Calculated properties

BaNiF₄ (space group Cmc2₁) by DFT (r2SCAN) => energy required to separate the solid into free neutral atoms 4.94 eV/atom
tetragonal SrMoO₄, at the r2SCAN geometry by HISS => theoretical direct gap E_g^dir 5.97 eV
ferruccite (NaBF4) (space group Cmcm) by DFT (PBE) => a-axis length 6.973 Å, b lattice parameter 6.346 Å, cell parameter along the c axis 6.953 Å [experimental value: a = 6.842, b = 6.272, c = 6.795 Å (293 K, synchrotron powder XRD, on the paper's own axes)]
KPb₂Cl₅ (space group P2₁/c) by DFT (r2SCAN) (remark: it relaxed far from the starting structure) => shear modulus of a randomly oriented polycrystal 12.1 GPa, isotropic Young's modulus 31.2 GPa, Poisson's ratio (polycrystalline average) 0.288, C11 44.3 GPa, C12 17.8 GPa, C13 20.4 GPa [experimental value: shear modulus = 14.3 GPa (monoclinic, G66 component), Young's modulus = 24.9 GPa (E2, approximate)]